DFT results

caesium bromide [P6_3/mmc, #194]; r²SCAN; average volume per atom 49 Å³ per atom
LiInF4 [Cmmm]; r²SCAN; average volume per atom 12 Å³ per atom [measured: LiInF4 (Pbcn): volume = 11.54 Å³/atom (diffraction)]
Mg6Ga2N [Fm-3m, #225]; r²SCAN; average volume per atom 18 Å³ per atom
CrRh2 [P63/mmc], +1% biaxial strain in the (11-20) plane; SCAN+rVV10; average volume per atom 13 Å³ per atom
ordered Sn0.4Si0.6 [Imm2, #44], at 3 GPa; HISS; average volume per atom 24 Å³ per atom
Hf2TiSe5S [Cm, #8]; rVV10; average volume per atom 24 Å³ per atom
BaMgO2 [P4/nmm, #129], at 16 GPa; MACE-MPA-0 (machine-learned potential); average volume per atom 14 Å³ per atom
Mg2Zn3STe4 [R3m]; LDA; average volume per atom 28 Å³ per atom
ZrTi2CuN [P4/mmm]; HSEsol+SOC; average volume per atom 14 Å³ per atom
GeSn9 [R3m], +1.5% biaxial strain in the (0001) plane; HISS; average volume per atom 34 Å³ per atom
Pd2PtAl [P4/mmm, #123]; PBEsol; average volume per atom 14 Å³ per atom
ordered CaGaAlSe1.5S2.5 [P1, #1]; HSE06; average volume per atom 24 Å³ per atom
indium sesquioxide [P-42_1c, #114]; PET-MAD-S 1.6+D3(BJ) (machine-learned potential); average volume per atom 15 Å³ per atom [measured: In2O3 (R-3c): volume = 12.61 Å³/atom (diffraction)]
Cu2HgSiS4 [I-42m, #121]; PET-MAD-S 1.6 (machine-learned potential); average volume per atom 19 Å³ per atom
TiNbTa4C6 [C2/m, #12]; r²SCAN+SOC; average volume per atom 11 Å³ per atom
NiAgBi2 [P-3m1, #164]; r²SCAN+rVV10; average volume per atom 22 Å³ per atom
ordered Sr0.75Ca0.25O [P-43m, #215]; r²SCAN; average volume per atom 21 Å³ per atom
cadmium monoxide [P6_3mc, #186]; PET-OMat-S (machine-learned potential); average volume per atom 17 Å³ per atom [measured: CdO (Fm-3m): volume = 12.95 Å³/atom (diffraction)]
Mg4ZrAg [P4/mmm, #123]; AM05+SOC; average volume per atom 20 Å³ per atom
MgCN2 [R-3m]; PET-MAD-S 1.6 (machine-learned potential); average volume per atom 11 Å³ per atom
NaGeP [R3m, #160]; SCAN; average volume per atom 21 Å³ per atom
NaAlSnTeSe3 [P1, #1], at 4 GPa; r²SCAN; average volume per atom 27 Å³ per atom
CaAuO2 [C2/m, #12]; r²SCAN; average volume per atom 14 Å³ per atom
BeSe [P42/mnm]; PBEsol; average volume per atom 18 Å³ per atom
Eu2NiPdZn2Al4 [Amm2, #38]; SevenNet-l3i5 (machine-learned potential); average volume per atom 20 Å³ per atom
InBNP [P3m1, #156]; r²SCAN; average volume per atom 14 Å³ per atom
Hf2Ti2CN3 [P-3m1, #164]; r²SCAN+rVV10; average volume per atom 11 Å³ per atom
ZrTa2C [Cmmm, #65], biaxially strained by -1% in the (001) plane; r²SCAN; average volume per atom 16 Å³ per atom
MgCd3Zn2Se6 [P3m1], +1.6% biaxial strain in the (11-20) plane; PBEsol; average volume per atom 26 Å³ per atom
TiZr2N3 [P63/mmc]; r²SCAN; average volume per atom 13 Å³ per atom
LiSrCuCl6 [P312, #149]; HSE06; average volume per atom 24 Å³ per atom
LiScPtSi [F-43m, #216], biaxially strained by -1% in the (001) plane; r²SCAN; average volume per atom 15 Å³ per atom